First-principles data

r2SCAN run on In2PtY6 (space group P-62m, hexagonal), neutral interstitial Pt (Pt_i), 27-atom simulation cell, with respect to the elemental phases finished: formation energy = -1.64 eV
LDA run on CuBC4N4 (space group P-43m, cubic), Se replacing N (Se_N), 1/16 substitution finished: total magnetization of the cell = 1 μ_B, largest local spin magnetic moment μ_spin = 0.318 μ_B
PBEsol run on La8Zn (space group I4/mmm) finished: incompressibility = 30 GPa
r2SCAN run on PdCo2Ti2 (space group P4/mbm, tetragonal), (101) facet, film thickness 6.6 Å finished: surface energy σ = 2.29 J m⁻²
r2SCAN run on CoHfSi (space group Pnma, orthorhombic) finished: lattice constant a = 6.362 Å, cell parameter along the b axis = 3.808 Å, lattice parameter c = 7.036 Å
PBEsol run on LuRe2 (space group P63/mmc), (10-10) surface, 9.2 Å film finished: surface energy σ = 2.54 J m⁻²
LDA run on AuFe2Hf5 (space group I4/mcm, tetragonal), neutral Fe vacancy (V_Fe), 32-atom simulation cell, with respect to the elemental phases (remark: doubtful: it includes the strain energy of another functional's geometry) finished: formation energy = 2.13 eV
HSE06 run on ZnPtRhHf (space group I-4m2, tetragonal), Au replacing Pt (Au_Pt), 1/8 substitution finished: substitution energy = 1.54 eV
r2SCAN run on TiMo3 (space group P21/m), (010) surface, 6.6 Å film finished: surface energy σ = 2.84 J m⁻²
HSE06 run on CuAu-type InCuS2 finished: formation energy = -0.64 eV/atom [experimental value: InCuS2 (I-42d): formation enthalpy -221.7 kJ/mol, or -0.5744 eV/atom]
OFR2 run on GaAg2Mg6 (space group P-3m1, trigonal), neutral Mg vacancy (V_Mg) (next to 4 Ag and 10 Mg), 36-atom simulation cell, with respect to the elemental phases (remark: doubtful: it includes the strain energy of another functional's geometry) finished: formation energy = 0.32 eV
PBEsol run on AlAg4Au5 (space group P4/mmm, tetragonal), (110) facet, film thickness 6.2 Å finished: D(E) averaged from about 0.2 eV below to about 0.2 eV above EF = 0.353 states/eV per atom
MACE-MPA-0 (machine-learned potential) run on ThNa2K2O4 (space group C2/m, monoclinic) finished: lowest zone-center optical phonon frequency (negative if imaginary) = 91.12 1/cm
HSE06 run on Sr2NiH5 (space group I4mm), neutral Sr interstitial, 32-atom cell (remark: doubtful: the cells may be in different spin or electronic states, so their differences needn't come from the stated change) finished: D(E) averaged from about 0.4 eV below to about 0.4 eV above EF = 0.162 states/eV per atom
N12 run on TlAuSb (space group Pna21, orthorhombic), neutral Tl on the Sb site (Tl_Sb) (site 2 of 2), cell size N_atoms = 24 finished: D(E) averaged from about 0.4 eV below to about 0.4 eV above EF = 0.369 states/eV per atom
HSE06 run on ilmenite-type MgSiO3, Rh replacing Mg (Rh_Mg), 1/14 substitution (remark: doubtful) finished: theoretical maximum gap around the Fermi energy = 2.212 eV [experimental value: undoped MgSiO3 (enstatite, Pbca): band gap 8.8 eV (300 K, normal-incidence specular reflectance)]
HSE06 run on Ba2SiSSe3 (space group P21/m) finished: lattice constant a = 6.973 Å, cell parameter along the b axis = 7.051 Å, lattice parameter c = 9.136 Å, lattice parameter β (conventional cell) = 108.5 degrees
PET-MAD-S 1.6 (machine-learned potential) run on Pt3Rh (space group Pm-3m, cubic), (111) facet, film thickness 6.7 Å finished: surface energy σ = 1.85 J m⁻²
HSE06 run on vacancy-ordered double perovskite Rb2TeI6 (space group P4/mnc) finished: lattice constant a = 8.197 Å, lattice parameter c = 12.32 Å [experimental value: a = 8.136, c = 11.81 Å]
PBEsol run on AgV4Te8 (space group I-4m2, tetragonal), Se replacing Te (Se_Te) (4-fold site), 1/16 substitution finished: substitution energy = -0.31 eV
N12 run on BiIrTi6 (space group Pm-3, cubic), Co replacing Ir (Co_Ir), 1/4 substitution finished: D(E) averaged from about 0.4 eV below to about 0.4 eV above EF = 1.326 states/eV per atom
PET-OMat-S (machine-learned potential) run on Cu7Ag2 (space group P-31m, trigonal) finished: lowest zone-center optical phonon frequency (negative if imaginary) = 71.73 1/cm
optPBE-vdW run on La2MgSiO6 (space group I4/m, tetragonal), (100) facet, film thickness 5.4 Å (remark: doubtful: it includes the strain energy of another functional's geometry) finished: surface energy σ = 1.23 J m⁻²
MACE-MPA-0 (machine-learned potential) run on TiNb2Ga4 (space group I4/mmm) finished: incompressibility = 128 GPa
LDA run on Sn3Ba2O8 (space group C2/m, monoclinic), (110) facet, film thickness 5.7 Å (remark: doubtful: it includes the strain energy of another functional's geometry) finished: surface energy σ = 0.98 J m⁻²
HSE06 run on NiCo2TiSi2 (space group P21/m, monoclinic) finished: D(E) averaged from about 0.4 eV below to about 0.4 eV above EF = 0.364 states/eV per atom
PBEsol run on FeNbGe (space group Pnma, orthorhombic), (010) facet, film thickness 7.6 Å finished: total magnetic moment per atom = 0.42 Bohr magnetons per atom
HISS run on CdSiSb2 (space group I-42d), (110) surface, 4.5 Å film finished: theoretical smallest direct gap = 1.217 eV
PET-OMat-S (machine-learned potential) run on PtRh2Mg (space group P4/mmm, tetragonal), Pd replacing Rh (Pd_Rh), 1/16 substitution finished: substitution energy = -0.36 eV
PBEsol run on CdCsAs (space group P4/nmm, tetragonal) finished: lowest zone-center optical phonon frequency (negative if imaginary) = 38.67 1/cm
r²SCAN+D3(BJ) run on Lu2O2Se (space group P63/mmc, hexagonal), neutral Se vacancy (V_Se), cell size N_atoms = 30 finished: theoretical maximum gap around the Fermi energy = 0.934 eV, theoretical occupied-unoccupied gap = 0.633 eV
HSE06 run on Zr3TaW8 (space group P3m1) finished: D(E) averaged from about 0.4 eV below to about 0.4 eV above EF = 0.380 states/eV per atom, ΔE_mix vs. P63/mmc TaW2 and P63/mmc ZrW2 = -10.56 meV per atom